diamond cubic Si [Fd-3m], B substituting for Si, 1 in 32 / DFT-LDA / calculated maximum bandgap in the neighbourhood of the Fermi energy 0.445 eV / calculated E_LUMO − E_HOMO 0.000 eV; vs expt.: undoped Si (diamond cubic, Fd-3m): band gap = 1.12 eV (300 K, absorptance spectroscopy with Tauc analysis)
beta-Nb₂N, bismuth on the niobium site, site fraction 1/18 / DFT (PBEsol) / lattice constant a 5.321 angstrom / c-axis length 4.959 angstrom / avg. dopant–NN distance (3 neighbors) 2.449 angstrom / volume change per atom 2.342 %
ZrTa₂C₃ [P-3m1, No. 164], neutral carbon vacancy (next to 3 Ta and 3 Zr), calculated in a cell of 24 atoms / r2SCAN meta-GGA / density of states N(E) averaged over approximately E_F ± 0.4 eV 0.295 states/eV per atom
LiInS₂ [R3m, No. 160], (11-20) facet, slab thickness = 7.5 Å / PBE+D3 / CBM depth below vacuum 3.88 eV